compound & symmetry & system & method & remark & result & experiment \\
\hline
MnIrNiAl & Pmmm & - & r²SCAN & doubtful: it relaxed to a cell whose proportions differ from the given one's by over 8% & density of states N(E) averaged over approximately EF ± 0.2 eV 0.311 states/eV per atom; avg. Fermi velocity vF 5.063 10⁵ m/s; spin polarization near EF 22.06 %; maximum spin magnetic moment on a single atom 3.777 Bohr magnetons & - \\
Sc3Sb2Se & Immm, no. 71 & - & r²SCAN & - & density of states N(E) averaged over approximately EF ± 0.2 eV 0.369 states/eV per atom; modulus of rigidity (Hill average) 46.26 GPa; E_Hill 114.9 GPa; Poisson's ratio (Hill) 0.242; polycrystalline longitudinal elastic wave velocity vl 5.054 km s⁻¹; isotropic aggregate VS 2.948 km s⁻¹ & - \\
Y8ON & C2, no. 5 & under biaxial strain of +1.5% in the (010) plane & MS1 & - & density of states N(E) averaged over approximately EF ± 0.2 eV 1.376 states/eV per atom & - \\
TaWCo3Cu & R3m, no. 160 & - & r²SCAN & - & density of states N(E) averaged over approximately EF ± 0.2 eV 0.918 states/eV per atom; spin polarization near EF -10.15 %; maximum spin magnetic moment on a single atom 1.886 Bohr magnetons & - \\
ordered LaPtSi0.5Ge1.5 & Amm2, no. 38 & -3% uniaxial strain parallel to [001] & OFR2 & - & density of states N(E) averaged over approximately EF ± 0.2 eV 0.369 states/eV per atom & - \\
Ti2Te & P6_3/mmc, no. 194 & - & GGA-PBEsol & - & density of states N(E) averaged over approximately EF ± 0.2 eV 0.644 states/eV per atom; modulus of rigidity (Hill average) 61.75 GPa; E_Hill 154.6 GPa; single-crystal elastic constant C11 156.6 GPa; single-crystal elastic constant C12 55.78 GPa; single-crystal elastic constant C13 76.98 GPa & - \\
NiAgCu2 & P2/m, no. 10 & under biaxial strain of +2% in the (100) plane & HSE12s & - & density of states N(E) averaged over approximately EF ± 0.2 eV 0.270 states/eV per atom; avg. Fermi velocity vF 9.475 10⁵ m/s & - \\
NpS & Fm-3m & - & OFR2 & - & density of states N(E) averaged over approximately EF ± 0.2 eV 1.909 states/eV per atom; avg. Fermi velocity vF 1.539 10⁵ m/s; spin polarization near EF 63.20 %; maximum spin magnetic moment on a single atom 3.589 Bohr magnetons & ordered moment 0.7 μB (for Np) \\
LaAu2Si2 & P4/nmm, no. 129 & - & HSE & - & density of states N(E) averaged over approximately EF ± 0.2 eV 0.234 states/eV per atom & - \\
FeCo4Ni4 & I4/mmm & - & r²SCAN & - & density of states N(E) averaged over approximately EF ± 0.2 eV 0.937 states/eV per atom; spin polarization near EF -71.89 %; maximum spin magnetic moment on a single atom 2.892 Bohr magnetons & - \\
FeCoSe3 & Cmc2_1, no. 36 & - & r²SCAN & - & density of states N(E) averaged over approximately EF ± 0.2 eV 0.363 states/eV per atom & - \\
Sn3Zn2Te5 & R-3m, no. 166 & at 6 GPa & r²SCAN & - & density of states N(E) averaged over approximately EF ± 0.2 eV 0.183 states/eV per atom & - \\
Pd3S & Cmcm, no. 63 & - & v2-sregTM & - & density of states N(E) averaged over approximately EF ± 0.2 eV 0.383 states/eV per atom & - \\
Mn3Pb & P6_3/mmc, no. 194 & at 2 GPa & EV93 & - & density of states N(E) averaged over approximately EF ± 0.2 eV 0.920 states/eV per atom; spin polarization near EF -45.92 %; maximum spin magnetic moment on a single atom 3.579 Bohr magnetons & - \\
MnPd2Ag & P4/mmm, no. 123 & at 16 GPa & HSEsol & - & density of states N(E) averaged over approximately EF ± 0.2 eV 0.201 states/eV per atom; spin polarization near EF -3.59 %; maximum spin magnetic moment on a single atom 4.394 Bohr magnetons & - \\
ordered Pd2AgMg0.5Zn0.5 & P4/mmm, no. 123 & - & HSE & - & density of states N(E) averaged over approximately EF ± 0.2 eV 0.212 states/eV per atom & - \\